GGA-PBEsol gives a (010) slab of magnesium zinc oxide MgZn$_3$O$_4$ (Cm) (d$_{slab}$ = 4.9 Å) a valence band maximum below the vacuum level of 5.83 eV.
DFT-LDA gives C4 Si1 (10-11) (R-3m) (d$_{slab}$ = 7.1 Å) (remark: doubtful: it includes the strain energy of another functional's geometry) a surface formation energy of 2.53 J m⁻².
PET-MAD-S 1.6 (machine-learned potential) gives B2 Si1 Ta3 (C2/m) a volume of 13.6 Å³ per atom.
vdW-DF predicts that potassium bismuthate (KBiO$_3$) (R-3c) has a volume of 16.4 Å³ per atom.
r²SCAN predicts that K2 S2 Se1 (Cc) has a unit-cell edge length a of 7.404 Å, a cell length b of 10.08 Å and a lattice parameter c of 7.501 Å.
GGA-PBEsol gives N substituting for O in NbO (Pm-3m) (1 in 12) a unit-cell edge length a of 4.193 Å, a ⟨d$_{NN}$⟩ (dopant site, 4-fold coordination) of 2.057 Å and a lattice volume change on a per-atom basis of 0.124 %.
GGA-PBE gives a (010) slab of tantalum niobium oxide TaNbO$_5$ (Cm) (d$_{slab}$ = 3.8 Å) a valence band maximum below the vacuum level of 6.70 eV.
GGA-PBE predicts that the (0 1 0) facet of ordered In0.25Ga0.25Al0.5P (Cm, no. 8) (7.9 Å thick) has a surface formation energy of 0.74 J m⁻².
GFN1-xTB (tight binding) predicts that C3 Ge5 (P-43m) has an arithmetic mean of the Voigt and Reuss shear moduli of 66.51 GPa, a polycrystalline Young's modulus (Hill) of 168.6 GPa, a second-order elastic constant C$_{11}$ of 191.5 GPa, a second-order elastic constant C$_{12}$ of 85.15 GPa, a second-order elastic constant C$_{44}$ of 77.24 GPa and a maximum phonon frequency at Γ (simulation cell) of 506.8 cm-1.
revPBE predicts that intermetallic NaScHgCd (110) (P4mm) (d$_{slab}$ = 9.8 Å) has a vacuum work function of 2.49 eV.
r²SCAN+rVV10 predicts that Ge5 Si3 Sn2 (Cm) has a computed largest spacing between adjacent energy levels near the Fermi level of 0.440 eV and a computed energy gap between occupied and unoccupied states of 0.440 eV.
BLYP gives the (110) surface of RhTaO4 (I41md) (4.7 Å film) an electron affinity (EA) of 6.08 eV.
PET-MAD-S 1.6 (machine-learned potential) predicts that carbon (C) (Fd-3m) has a volume of 5.6 Å³ per atom. Experiment gives it a volume of 5.67 Å³/atom (323 K, diffraction).
GGA-PBEsol gives a (110) film of LaAu (about 10 Å thick, with Sc for the outermost La) a density of electronic states g(E) within roughly 0.2 eV on either side of the Fermi level of 0.927 states/eV per atom.
HSE06@PBE predicts that Ge1 O4 Si1 (010) (Cmmm) (d$_{slab}$ = 12.3 Å) has a computed smallest direct gap of 4.238 eV.
GGA-PBEsol gives a neutral S-on-Sb antisite in CoSbS (P213) (24-atom cell, from the pure elements) a defect formation energy of 0.38 eV.
PET-MAD-S 1.6+D3(BJ) (machine-learned potential) predicts that the indium gallium sulfide InGaS$_2$ (P6$_3$mc) has a second-order elastic constant C$_{44}$ of 11.01 GPa.
GGA-PBEsol gives a two-dimensional structure of gallium monotelluride (GaTe) a valence band maximum below the vacuum level of 5.35 eV.
GGA-PBEsol gives Ge1 Ni2 Si1 (001) (P2$_1$/m) (d$_{slab}$ = 17.0 Å) a vacuum work function of 4.51 eV.
GGA-PBEsol gives intermetallic RuNi (101) (P4/mmm) (d$_{slab}$ = 8.5 Å) a computed energy gap of 0.00 eV.
GGA-PBEsol gives the (100) surface of Rb2S3 (Cmc21) (11.0 Å film) a surface formation energy of 0.24 J m⁻².
RPBE gives the aluminum indium antimonide AlIn$_3$Sb$_4$ (Pm-3m) (remark: doubtful) a density of electronic states g(E) within roughly 0.4 eV on either side of the Fermi level of 0.547 states/eV per atom.
GGA-PBEsol gives As2 Hf3 S3 (10-10) (P-62m) (d$_{slab}$ = 6.2 Å) (remark: doubtful: the gap is so narrow that the bands may be crossed or inverted) a computed energy gap of 0.11 eV.
GGA-PBE predicts that Cd2 Ge1 O6 Sn1 (R3) has a computed largest spacing between adjacent energy levels near the Fermi level of 0.643 eV and a computed energy gap between occupied and unoccupied states of 0.643 eV.